Calculated properties

When Ti substituting for Bi in Li2NbBiO6 (R3) (1 in 4) is calculated with DFT (LDA), the maximum site-projected spin moment is 0.079 μ_B.
When a freestanding sheet of brucite-type H2NiO2 (2-layer) is calculated with HSE03, the maximum site-projected spin moment is 1.725 μ_B.
We ran DFT-HSE06 on Cr2TiS4 (C2/m) and found that its maximum site-projected spin moment is 2.771 μ_B.
When a freestanding sheet of monoclinic CoPAs2Cl2 (C2) (1L) is calculated with rev-vdW-DF2, the maximum site-projected spin moment is 1.490 μ_B.
We ran DFT-PBE on a freestanding sheet of rhombohedral VCrCl6 (R3) (2-layer) and found that its maximum site-projected spin moment is 2.730 μ_B.
Measurements on NiCl2 (R-3m) find an ordered moment of 2.11 μB (for Ni). When CdCl2-type NiCl2 is calculated with DFT-r2SCAN, the maximum site-projected spin moment is 1.598 μ_B.
We ran DFT-PBEsol on rutile-type CoF2(1 0 0) (d_slab = 4.6 Å) and found that its maximum site-projected spin moment is 2.476 μ_B.
We ran DFT-PBE on olivine-type Mn2SiS4 and found that its maximum site-projected spin moment is 4.237 μ_B.
We ran DFT-r2SCAN on cubic CsRbKCrF6 (F-43m) and found that its maximum site-projected spin moment is 2.846 μ_B.
When hexagonal Tl2VCS(11-20) (P-6m2) (d_slab = 6.9 Å) is calculated with DFT-PBE, the maximum site-projected spin moment is 1.032 μ_B.
In the lab, Ca2Mn3O8 (C2/m) shows an ordered moment of 2 μB (for Mn, 4 K, neutron powder diffraction). When monoclinic Ca2Mn3O8 (C2/m) is calculated with DFT-PBEsol (remark: not the ground state), the maximum site-projected spin moment is 2.423 μ_B.
When a sheet of W2MoReSeS7 is calculated with DFT-r2SCAN, the maximum site-projected spin moment is 0.485 μ_B.
In experiments on MnFe2O4 (Fd-3m), the ordered moment is 4.6 μB (spinel, for Mn, 4.2 K, tetrahedral A-site average, about 81% Mn, rest Fe, neutron diffraction). When spinel MnFe2O4 (Fd-3m) is calculated with DFT-PBE (remark: not the ground state), the maximum site-projected spin moment is 3.711 μ_B.
When cubic Eu4Cl5F3 (P-43m) is calculated with DFT-PBEsol, the maximum site-projected spin moment is 6.678 μ_B.
When a neutral Mg vacancy (site 3 of 3) in Mg3ZnF8 (Pmmm) (36-atom cell) is calculated with DFT-r2SCAN, the maximum site-projected spin moment is 0.370 μ_B.
When rhombohedral CoNiTi2O6 (R3) is calculated with DFT-PBEsol, the maximum site-projected spin moment is 2.464 μ_B.